[PET-OMat-S (machine-learned potential)] K2TaNbO6 (potassium tantalum niobium oxide) [R3m], (0001) plane strained biaxially by -0.75%: volume = 13 Å³ per atom
[DFT (PBE)] Ti7NiSi8 (titanium nickel silicide) [Cm], (100) plane strained biaxially by +0.8%: volume = 15 Å³ per atom
[DFT (PBE)] Ti2Mo2CN [I-4m2], (100) plane strained biaxially by -1.2%: volume = 13 Å³ per atom
[DFT (PBEsol)] InGaAlSb3 (indium gallium aluminum antimonide) [P3m1]: volume = 31 Å³ per atom
[MACE-MPA-0 (machine-learned potential)] Ta2AlCN2 [Pm]: volume = 11 Å³ per atom
[DFT (PBE)] SnSiO4 [P2]: volume = 16 Å³ per atom
[DFT-LDA] zinc-blende AlSb: volume = 28 Å³ per atom [experiment: volume = 28.86 Å³/atom (diffraction)]
[DFT (PBEsol)] Mn3Co3Ga2N2 (manganese cobalt gallium nitride) [Pmmm]: volume = 10 Å³ per atom
[DFT (r2SCAN)] hcp Ni, (11-20) plane strained biaxially by -2.4%: volume = 10 Å³ per atom [experiment: unstrained Ni (Fm-3m): volume = 10.94 Å³/atom (293 K, diffraction)]
[DFT (PBE)] Ruddlesden-Popper Sr2ZrO4 [I4/mmm], +1.6% biaxial strain in the (001) plane: volume = 16 Å³ per atom
[DFT-LDA] rock-salt SnS [Fm-3m]: volume = 23 Å³ per atom [experiment: volume = 24.39 Å³/atom (diffraction)]
[DFT (r2SCAN)] Ir2NiSi6 (iridium nickel silicide) [I4/mmm]: volume = 15 Å³ per atom
[SevenNet-0 (machine-learned potential)] ScInGa2O6 (scandium indium gallium oxide) [P3m1], external pressure of 2 GPa: volume = 12 Å³ per atom
[SevenNet-l3i5 (machine-learned potential)] ZnSiS3 [Cc], -1.5% axial strain in the [001] direction: volume = 22 Å³ per atom
[PET-OMat-S (machine-learned potential)] Ag2In3 intermetallic [P-3m1]: volume = 24 Å³ per atom
[DFT (r2SCAN)] B32 LiAl, external pressure of 8 GPa: volume = 14 Å³ per atom
[PET-MAD-S 1.6 (machine-learned potential)] WMoO6 [P4/mmm], P4/mmm order with 67% unlike pairs: volume = 14 Å³ per atom
[MACE-MPA-0 (machine-learned potential)] InGaNAs [P3m1]: volume = 20 Å³ per atom
[MACE-MPA-0 (machine-learned potential)] HfSnSe4 (hafnium tin selenide) [Cmmm]: volume = 27 Å³ per atom
[DFT (r2SCAN)] TaNbN2 (tantalum niobium nitride) [Pm], -2% axial strain in the [100] direction: volume = 11 Å³ per atom
[DFT (PBEsol)] Pt2NCl [P-4m2]: volume = 15 Å³ per atom
[MACE-MPA-0 (machine-learned potential)] orthorhombic W2C, (001) plane strained biaxially by -0.8%: volume = 13 Å³ per atom
[DFT (PBEsol)] CrWVO6 (chromium tungsten vanadium oxide) [P-42_1m], (001) plane strained biaxially by +2.4%: volume = 11 Å³ per atom
[MACE-MPA-0 (machine-learned potential)] Sc2InGaAl2N6 [C2], external pressure of 16 GPa: volume = 10 Å³ per atom